Simulation summary

Ir4RhMn (C2/m)
functional: r2SCAN
elastic shear modulus: 179 GPa
Young's modulus: 449 GPa
Poisson's ratio: 0.25
theoretical density: 18.4 g/cm^3
K: 300 GPa
universal anisotropy: 0.30

NpMgTlCl6 (P-31c)
functional: r²SCAN+U
shortest Mg–Cl distance: 2.52 Å
shortest Np–Cl distance: 2.76 Å
shortest Tl–Cl distance: 3.22 Å

C6H8N2O6 (C2/c)
functional: r²SCAN+rVV10
V/N: 9 Å3/atom
experiment: volume 9.18 Å³/atom (123 K, diffraction)

InZn3Au4Ba2 (P-4m2)
functional: r2SCAN
remark: metallic, and in good metals electrons carry most of the heat
K/μ: 4.69
P-wave velocity VP: 2.91 km/s
vt: 1.19 km/s
average elastic wave velocity vm: 1.34 km/s
Debye temperature: 139 K
κ_min: 0.36 W/m·K

NiAgCs2Cl6 (I4/mmm)
functional: r²SCAN+U+rVV10
magnetization M: 0.1 Bohr magnetons per atom

Ac4TlI5 (C2/m)
functional: r²SCAN+rVV10
partial DOS of Tl 6s states at EF per eV and Tl atom: 0.002
partial DOS of Tl 6p states at EF per eV and Tl atom: 0.14
partial DOS of Ac 6d states at EF per eV and Ac atom: 1.03
partial DOS of Ac 5f states at EF per eV and Ac atom: 0.072
partial DOS of I 5p states at EF per eV and I atom: 0.057

HgCs2I2F2 (I4/mmm)
functional: r²SCAN+rVV10 shifted to the HSE06 gap
absorption threshold for vertical transitions at α = 1 μm⁻¹: 3.47 eV
computed blueshift of the absorption onset from the bandgap: 0.33 eV
absorption threshold for vertical transitions at α = 10 μm⁻¹: 4.15 eV
direct contribution to the absorption coefficient at 589 nm: 0.00 per μm
photovoltaic efficiency limit of a 0.5 μm film from direct optical transitions: 1.5 %

CuNi2Zr2 (P4/mbm)
functional: r2SCAN
real part of the dielectric constant at a wavelength of 633 nm: -1.4
imaginary part of the relative permittivity at 633 nm: 22

CoZnGeO4 (P4122)
functional: HSE06
computed band gap: 3.4 eV

BiNa2Fr (Pmmn)
functional: r²SCAN+rVV10
shortest Na–Bi distance: 3.21 Å
shortest Fr–Na distance: 4.09 Å

Ru3Ti2Si (Cmmm)
functional: r2SCAN
ρ × λ (worst axis): 51.5 ×10⁻¹⁶ Ω m²

Sr3ZnSb2O9 (P-3m1)
functional: r2SCAN
energy separation between the two highest valence bands: 0.00 eV

Na2ZnSbH (P21/m)
functional: r2SCAN
computed smallest direct gap including spin–orbit coupling (SOC): 1.95 eV

PtLa3Te2 (I4/mmm)
functional: r²SCAN+rVV10
interband contribution to ε2 at 0.5 eV: 27
interband contribution to ε2 at 0.75 eV: 16
interband contribution to ε2 at 1 eV: 9.2
interband contribution to ε2 at 1.25 eV: 4.5
interband contribution to ε2 at 1.5 eV: 3.8
interband contribution to ε2 at 2 eV: 3.5

HfLa3K3Te8 (R-3m)
functional: r²SCAN+rVV10
K-site Vzz: -0.86 ×10²¹ V/m²
EFG asymmetry (K): 0.23
magnitude of the K quadrupole coupling constant: 1.25 MHz
highest K NQR frequency: 0.632 MHz
La-site Vzz: 3.41 ×10²¹ V/m²
EFG asymmetry (La): 0.02

CsBSe2 (C2/c)
functional: r²SCAN+rVV10 shifted to the HSE06 gap
absorption threshold for vertical transitions at α = 1 μm⁻¹: 3.82 eV
computed blueshift of the absorption onset from the bandgap: 0.54 eV
absorption threshold for vertical transitions at α = 10 μm⁻¹: 4.85 eV
direct contribution to the absorption coefficient at 589 nm: 0.00 per μm
photovoltaic efficiency limit of a 0.5 μm film from direct optical transitions: 0.4 %